DFT results

GGA-PBE predicts that ordered IrGe0.5Si0.5 (P21/m, monoclinic) has an electronic DOS in a window of about ±0.2 eV centered on the Fermi energy of 0.508 states/eV per atom.
WC predicts that BiRuO3 (R3c, rhombohedral) (+3% (0001) biaxial strain) has an electronic DOS in a window of about ±0.2 eV centered on the Fermi energy of 0.632 states/eV per atom.
DFT-LDA predicts that Hf2Ti7 (Amm2, orthorhombic) (+3% uniaxial strain parallel to [100]) has an electronic DOS in a window of about ±0.2 eV centered on the Fermi energy of 0.965 states/eV per atom, an energy relative to the unstrained structure of 9.415 meV atom⁻¹ and a uniaxial stress σ (positive in tension) of 6.379 GPa.
DFT-LDA predicts that Ge2Ga2Te5 (P-3m1) has an electronic DOS in a window of about ±0.2 eV centered on the Fermi energy of 0.398 states/eV per atom.
GGA-PBEsol gives SnSiS (P4/nmm, tetragonal) (at p = 6 GPa) an electronic DOS in a window of about ±0.2 eV centered on the Fermi energy of 0.226 states/eV per atom.
rSCAN gives TiTlAlAs2 (P-4m2, tetragonal) an electronic DOS in a window of about ±0.2 eV centered on the Fermi energy of 0.703 states/eV per atom.
DFT-LDA gives HfVTiO6 (P3m1, trigonal) (at p = 10 GPa) an electronic DOS in a window of about ±0.2 eV centered on the Fermi energy of 0.287 states/eV per atom, a spin polarisation near the Fermi level of 100 % and a highest spin magnetic moment among all atomic sites of 0.968 μ_B.
GGA-PBE predicts that FePb2TaO6 (Pmm2, orthorhombic) has an electronic DOS in a window of about ±0.2 eV centered on the Fermi energy of 0.235 states/eV per atom, a spin polarisation near the Fermi level of -53.02 % and a highest spin magnetic moment among all atomic sites of 3.626 μ_B. Experimentally, FePb2TaO6 (alloy, R3m) has an ordered moment of 3.08 μB (for Fe, 10 K, neutron powder diffraction).